Formula  Space group  System  Method  Remark  Result  experimental value
Sr2ZrSnO6  I4/m  -  PBE  -  length of lattice vector a 5.791 Å; unit-cell edge length c 8.339 Å  -
WNbS3Se  P3m1  phosphorus at the sulfur position (site 2 of 3), substitution level 1/12  PBE+D3(BJ)  -  length of lattice vector a 3.272 Å; unit-cell edge length c 12.01 Å; mean distance between the dopant and its 3 nearest neighbours 2.413 Å; change in cell volume per atom -0.292 %  -
Al2GaN3  P3m1  -  PBEsol  -  length of lattice vector a 3.136 Å; unit-cell edge length c 15.17 Å  -
ordered Ga0.4Al0.6Sb  Cm  silicon at the gallium position (site 1 of 2), substitution level 1/6  r²SCAN  -  length of lattice vector a 7.567 Å; lattice constant b 4.376 Å; unit-cell edge length c 17.92 Å; mean distance between the dopant and its 4 nearest neighbours 2.656 Å; change in cell volume per atom 0.355 %  -
potassium aluminum molybdate  P-3m1  -  PBE  -  length of lattice vector a 5.602 Å; unit-cell edge length c 7.327 Å; calculated density 3.218 g cm⁻³; average nearest-neighbor distance 1.871 Å; shortest interatomic distance 1.724 Å  a = 5.545, c = 7.07 Å (X-ray diffraction), density 3.42 g/cm³ (directly measured density)
PbSi3C4  P3m1  -  PBE  -  length of lattice vector a 3.245 Å; unit-cell edge length c 10.81 Å  -
Ga3AlO6  R3  -  PBE  -  length of lattice vector a 5.002 Å; unit-cell edge length c 13.50 Å  -
Cr3Si-type trimolybdenum silicide  -  tungsten at the molybdenum position, 8.33% W-doped  PBEsol  -  length of lattice vector a 4.861 Å; mean distance between the dopant and its 14 nearest neighbours 2.824 Å; change in cell volume per atom 0.184 %  -
AlBSb2  P-4m2  silicon at the boron position, substitution level 1/8  PBEsol  -  length of lattice vector a 4.047 Å; unit-cell edge length c 5.860 Å; mean distance between the dopant and its 4 nearest neighbours 2.656 Å; change in cell volume per atom 2.816 %  -
InLuO3  R-3  -  r²SCAN  -  length of lattice vector a 5.589 Å; unit-cell edge length c 14.74 Å; calculated density 8.442 g cm⁻³; average nearest-neighbor distance 2.152 Å; shortest interatomic distance 2.146 Å  InLuO3 (P63cm): density 8.3 g/cm³
AlB7N8  Cm  -  PBE  -  length of lattice vector a 11.54 Å; lattice constant b 2.628 Å; unit-cell edge length c 8.752 Å  -
zinc metastannate  C2/m  -  PBE  -  length of lattice vector a 13.01 Å; lattice constant b 3.265 Å; unit-cell edge length c 6.159 Å; calculated density 6.078 g cm⁻³; average nearest-neighbor distance 1.984 Å; angle β between the conventional lattice vectors a and c 104.2 degrees  -
Sn3Co2Fe  Pmma  germanium at the tin position (next to 2 Co and 4 Fe), 8.33% Ge-doped  PBE  -  length of lattice vector a 5.225 Å; lattice constant b 4.244 Å; unit-cell edge length c 9.239 Å; mean distance between the dopant and its 6 nearest neighbours 2.534 Å; change in cell volume per atom -1.759 %  -
rock-salt yttrium monosulfide  -  -  PBE  -  length of lattice vector a 5.526 Å; calculated density 4.760 g cm⁻³; average nearest-neighbor distance 2.763 Å; average bond length from S to its 6 closest atoms 2.763 Å  a = 5.496 Å (cubic), density 4.95 g/cm³ (cubic, theoretical density)
CoFeB2  Pmc21  -  PBEsol  -  length of lattice vector a 3.007 Å; lattice constant b 3.904 Å; unit-cell edge length c 5.190 Å; calculated density 7.436 g cm⁻³; average nearest-neighbor distance 1.950 Å; shortest interatomic distance 1.823 Å  -
ordered In0.2Ga0.8As  Cm  antimony at the arsenic position (site 2 of 5), substitution level 1/15  PBE  -  length of lattice vector a 7.197 Å; lattice constant b 4.157 Å; unit-cell edge length c 17.21 Å; mean distance between the dopant and its 4 nearest neighbours 2.721 Å; change in cell volume per atom 1.498 %  -
Al4Cu15  P4/mmm  zinc at the aluminum position (site 2 of 2), 12.5% Zn-doped  r²SCAN  -  length of lattice vector a 3.634 Å; unit-cell edge length c 17.69 Å; mean distance between the dopant and its 12 nearest neighbours 2.572 Å; change in cell volume per atom -0.139 %  -
W6Mo  C2/m  -  PBEsol  -  length of lattice vector a 18.09 Å; lattice constant b 4.447 Å; unit-cell edge length c 2.736 Å; calculated density 18.18 g cm⁻³; average nearest-neighbor distance 2.724 Å; angle β between the conventional lattice vectors a and c 95.83 degrees  -
Rh3Hf3Si2Ge  P3  gallium at the silicon position (next to 3 Hf and 6 Rh), substitution level 1/6  PBEsol  -  length of lattice vector a 6.495 Å; unit-cell edge length c 3.853 Å; mean distance between the dopant and its 9 nearest neighbours 2.623 Å; change in cell volume per atom 0.630 %  -
aluminum fluoride  Pm-3m  titanium at the aluminum position, substitution level 1/8  PBE  -  length of lattice vector a 3.649 Å; mean distance between the dopant and its 6 nearest neighbours 1.957 Å  -
Ga5Pd  I4/mcm  lead at the gallium position (2-fold site), substitution level 1/20  r²SCAN  -  length of lattice vector a 6.494 Å; unit-cell edge length c 10.14 Å; mean distance between the dopant and its 2 nearest neighbours 2.677 Å; change in cell volume per atom 4.394 %  -
ordered Mg0.5Zn0.5Te  R3m  gallium at the zinc position (site 1 of 2), substitution level 1/8  r²SCAN  -  length of lattice vector a 4.466 Å; unit-cell edge length c 43.77 Å; mean distance between the dopant and its 4 nearest neighbours 2.797 Å; change in cell volume per atom 1.255 %  -
ZnHgMgS3  P3m1  -  PBEsol  -  length of lattice vector a 3.971 Å; unit-cell edge length c 9.815 Å; calculated density 4.788 g cm⁻³; average nearest-neighbor distance 2.403 Å; shortest interatomic distance 2.322 Å  -
PbAl2Mn2Ge  P4mm  molybdenum at the manganese position, 12.5% Mo-doped  LDA  -  length of lattice vector a 4.000 Å; unit-cell edge length c 6.018 Å; mean distance between the dopant and its 12 nearest neighbours 2.731 Å; change in cell volume per atom 2.536 %  -
SnTi2O6  C222  -  PBEsol  -  length of lattice vector a 5.742 Å; lattice constant b 10.24 Å; unit-cell edge length c 6.396 Å; calculated density 2.740 g cm⁻³; average nearest-neighbor distance 1.818 Å; average bond length from Sn to its 4 closest atoms 1.937 Å  -
In2NAs  Pmn21  sulfur at the arsenic position, 25% S-doped, at a (001) biaxial strain of +2.4% (ordered structure's axes)  PBE  -  length of lattice vector a 3.961 Å; lattice constant b 7.225 Å; unit-cell edge length c 6.226 Å; mean distance between the dopant and its 4 nearest neighbours 2.683 Å; change in cell volume per atom -0.263 %  -
MgBi  P-6m2  Au substituting for Bi, under +1% of biaxial strain in the (0001) plane, 1 in 18  PBEsol  -  length of lattice vector a 3.683 Å; unit-cell edge length c 4.521 Å; mean distance between the dopant and its 6 nearest neighbours 2.810 Å; change in cell volume per atom -0.796 %  -
chromium silicon telluride  R-3  phosphorus at the tellurium position, substitution level 1/18  PBE+D3(BJ)  -  length of lattice vector a 6.728 Å; unit-cell edge length c 19.60 Å; mean distance between the dopant and its 3 nearest neighbours 2.311 Å; change in cell volume per atom -2.209 %  -
pentatantalum trisilicide  Fmmm  -  PBEsol  -  length of lattice vector a 9.201 Å; lattice constant b 9.201 Å; unit-cell edge length c 11.82 Å  -
sodium chromate  Cmcm  -  r²SCAN  doubtful  length of lattice vector a 5.842 Å; lattice constant b 9.152 Å; unit-cell edge length c 7.085 Å  a = 5.862, b = 9.251, c = 7.145 Å (diffraction, on the paper's own axes)
ordered InSe0.5S0.5  R3m  arsenic at the sulfur position (site 1 of 2), substitution level 1/8  r2SCAN+D3(BJ)  -  length of lattice vector a 3.986 Å; unit-cell edge length c 48.82 Å; mean distance between the dopant and its 3 nearest neighbours 2.579 Å; change in cell volume per atom 0.222 %  -
Ni2PdCoFe6  P4mm  -  r²SCAN  -  length of lattice vector a 2.731 Å; unit-cell edge length c 16.01 Å  -